Within r2SCAN, monoclinic HfMg$_2$O$_4$ (space group No. 12) is found to have a G-modulus of 65 GPa and a modulus of elasticity of 169 GPa.
orthorhombic Sr2Si (space group Pnma) was studied in HSE06, where its theoretical minimum direct energy gap equals 0.82 eV.
Within r2SCAN, the (0001) surface of rhombohedral PtTe (space group No. 166) is found to have a meta-GGA (r2SCAN) adsorption energy for *O of 2.18 eV, a r²SCAN adsorption energy of OH of 0.92 eV and an E$_{ads}$(O) − E$_{ads}$(OH) (r²SCAN) of 1.27 eV.
Within r2SCAN, tetragonal SnZrCo$_2$ (space group No. 123) is found to have a G-modulus of 60 GPa and a modulus of elasticity of 157 GPa.
Within r2SCAN, delafossite AgScO2 (space group R-3m) is found to have a D$_{calc}$ of 5.57 g/cm3, a decomposition energy (negative if stable) of -32 meV atom⁻¹ and an E$_{coh}$ of 5.64 eV/atom.
monoclinic FeMn$_4$Ge (space group No. 8) was studied in r2SCAN, where its heat of formation equals -0.07 eV/atom.
rhombohedral SnInCl$_3$ (space group No. 148) was studied in rev-vdW-DF2, where its magnetic moment per atom equals 0.00 Bohr magnetons per atom.
rhombohedral CuPtBa$_2$ (space group No. 160) was studied in rev-vdW-DF2, where its heat of formation equals -0.47 eV/atom.
Within r2SCAN, the (11-23) surface of CdIn4P4S (space group R3m) (remark: may be polar) is found to have a surface energy σ of 0.82 J/m2.
orthorhombic AlLa (space group No. 63) was studied in r2SCAN, where its bulk modulus K equals 55 GPa.
The (010) surface of Ba4Cu2Sc2O9 (space group Pmmm) was studied in r2SCAN, where its surface energy σ equals 0.94 J/m2.
Within QSGW with the vertex, Ag2ZnGeTe4 (space group I-4) is found to have a QP energy gap at the vertex-corrected QSGW level of 1.08 eV and a minimum vertical gap E$_g$,dir at the vertex-corrected QSGW level of 1.08 eV.
monoclinic Sc$_4$C$_2$Br$_5$ (space group No. 12) was studied in r2SCAN+rVV10, where its G-modulus equals 27 GPa and its modulus of elasticity equals 67 GPa.
Within r2SCAN, L1₀-ordered AuAg is found to have a magnetic moment per atom of 0.00 Bohr magnetons per atom.
tetragonal AlInP$_2$ (space group No. 115) was studied in r2SCAN, where its theoretical minimum direct energy gap equals 2.13 eV and its theoretical band gap with SOC equals 1.86 eV. In the lab, Al0.5In0.5P (alloy, F-43m) shows a smallest direct gap of 2.61 eV (film, 6e+17 carriers per cm³, p-type cladding layer in laser structure, photoreflectance). In the lab, In0.5Al0.5P (zincblende random alloy, F-43m) shows a smallest direct gap of 2.6 eV (film, low-temperature optical absorption).
Within r2SCAN, the (001) surface of tetragonal Al$_5$Ti$_2$Hf (space group No. 139) is found to have a surface energy σ of 1.92 J/m2.
Within HSE06, monoclinic BiLiBr$_4$ (space group No. 12) is found to have a theoretical minimum direct energy gap of 3.17 eV.
Within r2SCAN, the (105) surface of tetragonal Bi$_2$ZnBa (space group No. 139) is found to have a surface energy σ of 0.44 J/m2.
Within r2SCAN, Heusler Pd2MnAl (space group Fm-3m) is found to have a cell volume per atom of 14.6 Å^3/atom.
CuCdGaS3 (space group C2221) was studied in HSE06, where its theoretical minimum direct energy gap equals 1.93 eV and its theoretical band gap with SOC equals 1.92 eV.
monoclinic Mo$_2$Zn$_3$O$_9$ (space group No. 11) was studied in r2SCAN, where its surface V_O formation energy equals 3.98 eV.
A neutral N vacancy in ScHf5N3 (space group C2/m) was studied in r2SCAN, where its vacancy-induced Δμ$_{tot}$ equals 0.00 Bohr magnetons.
Within r2SCAN, orthorhombic Ni$_4$Y$_3$Si$_4$ (space group No. 71) is found to have a cell volume per atom of 16.5 Å^3/atom.
A dilute S solute in Ti2V2C3 (space group C2/m) was studied in PBEsol, where its enthalpy of solution of S substituting for C equals -0.97 eV, its solution energy of S on the C site at saturation equals 2.09 eV and its relaxation volume of S on the C site equals 8.8 Å^3.